First-principles data

yttrium copper telluride YCuTe$_2$ (P3m1, no. 156)
functional: DFT (r2SCAN)
computed least direct gap: 1.67 eV

AgCu$_2$SbSe$_4$ (I$\bar{4}$2m, no. 121)
functional: hybrid DFT (HSE06)
computed least direct gap: 0.45 eV
computed band gap with spin-orbit coupling: 0.39 eV
density: 5.71 g/cm³
energy above competing phases: -2 meV/atom

U2V2O11 (P21/c)
functional: hybrid DFT (HSE06)
computed least direct gap: 4.39 eV
density: 4.93 g/cm³
energy above competing phases: -10 meV/atom
experimental value: U2V2O11 (monoclinic): density = 5.6 g/cm³ (experimental density)

Sr2TaN3 (C2/c)
functional: r2SCANh
computed least direct gap: 3.56 eV
density: 6.22 g/cm³
energy above competing phases: -158 meV/atom

Mg8ZnN6 (P63/mcm)
functional: hybrid DFT (HSE06)
computed least direct gap: 2.18 eV

ordered In$_{0.75}$Ga$_{0.25}$Sb (I$\bar{4}$2m, no. 121)
functional: hybrid DFT (HSE06)
computed least direct gap: 0.43 eV
computed band gap with spin-orbit coupling: 0.17 eV

strontium silver phosphide SrAgP (P6$_3$/mmc, no. 194)
functional: hybrid DFT (HSE06)
computed least direct gap: 0.89 eV
computed band gap with spin-orbit coupling: 0.88 eV

RbHg(NO$_3$)Cl$_2$ (P6$_3$/mmc, no. 194)
functional: hybrid DFT (HSE06)
computed least direct gap: 5.12 eV

chalcopyrite silver thiogallate
functional: HSE06+D3
computed least direct gap: 2.36 eV
computed band gap with spin-orbit coupling: 2.35 eV
density: 4.81 g/cm³
energy above competing phases: -72 meV/atom
experimental value: band gap = 2.58 eV, band gap = 2.69 eV (chalcopyrite, 300 K, direct), density = 4.72 g/cm³ (chalcopyrite, X-ray)

ordered CdTe$_{0.5}$Se$_{0.5}$ (P$\bar{4}$m2, no. 115)
functional: hybrid DFT (HSE06)
computed least direct gap: 1.31 eV
computed band gap with spin-orbit coupling: 1.07 eV
density: 5.59 g/cm³
energy above competing phases: 16 meV/atom

Ag$_2$CdSiS$_4$ (I$\bar{4}$2m, no. 121)
functional: hybrid DFT (HSE06)
computed least direct gap: 2.25 eV
experimental value: Ag2CdSiS4 (Pmn21): band gap = 2.56 eV (powder, diffuse reflectance)

lithium iridate (C2/c, no. 15), non-spin-polarized
functional: DFT (r2SCAN)
computed least direct gap: 0.55 eV
experimental value: Li2IrO3 (C2/m): band gap = 0.34 eV (optical conductivity onset)

CdGa$_2$Se$_2$S$_2$ (C2, no. 5)
functional: hybrid DFT (HSE06)
computed least direct gap: 2.74 eV
computed band gap with spin-orbit coupling: 2.67 eV
experimental value: CdGa2Se2S2 (phase not stated): band gap = 2.67 eV (300 K, direct, absorption)

K2Ca2(CO3)3 (R3)
functional: hybrid DFT (HSE06)
computed least direct gap: 6.85 eV

beta-Si3N4 (P63/m)
functional: hybrid DFT (HSE06)
computed least direct gap: 6.01 eV
experimental value: Si3N4 (c (cubic), Fd-3m): band gap = 4.8 eV

lead magnesium fluoride PbMgF$_6$ (R$\bar{3}$, no. 148)
functional: hybrid DFT (HSE06)
computed least direct gap: 5.49 eV

strontium gallium oxide Sr$_3$Ga$_2$O$_6$ (R3, no. 146)
functional: hybrid DFT (HSE06)
computed least direct gap: 4.53 eV
computed band gap with spin-orbit coupling: 4.52 eV

Ba2TmCl7 (P21/c)
functional: hybrid DFT (HSE06)
remark: 4f levels left out
computed least direct gap: 6.42 eV

Ga2Te2S (Imm2)
functional: hybrid DFT (HSE06)
computed least direct gap: 2.43 eV
computed band gap with spin-orbit coupling: 2.02 eV

NaSbTe$_2$ (R$\bar{3}$m, no. 166)
functional: hybrid DFT (HSE06)
computed least direct gap: 1.45 eV
experimental value: NaSbTe2 (alloy, Fm-3m): band gap = 0.47 eV

Al3BC3 (P63cm)
functional: hybrid DFT (HSE06)
computed least direct gap: 3.12 eV

Be$_2$Ge$_2$SbP$_3$ (C2, no. 5)
functional: hybrid DFT (HSE06)
computed least direct gap: 1.42 eV
computed band gap with spin-orbit coupling: 1.00 eV

Ba$_3$Sc$_2$O$_5$Se (P4/mmm, no. 123)
functional: hybrid DFT (HSE06)
computed least direct gap: 3.58 eV
computed band gap with spin-orbit coupling: 3.28 eV

GaSiO$_3$ (P4$_3$2$_1$2, no. 96)
functional: hybrid DFT (HSE06)
computed least direct gap: 4.75 eV